Calculated properties

Experimentally, unstrained SiY (Cmcm) has a band gap of 0 eV (metallic, no gap). With HSE, we obtain for CrB-type SiY [No. 63] (+0.8% uniaxial strain along [100]) a theoretical band gap of 0.0 eV.

As measured, HgS (F-43m) has an optical gap of 0.54 eV (film, absorption edge from transmission and reflection). With HSEsol, we obtain for β-HgS a theoretical band gap of 0.3 eV.

With r²SCAN, we obtain for AsCuKNa [No. 40] a theoretical band gap of 1.2 eV.

With HSE03, we obtain for PtRh₂Zn [No. 65] a theoretical band gap of 0.0 eV.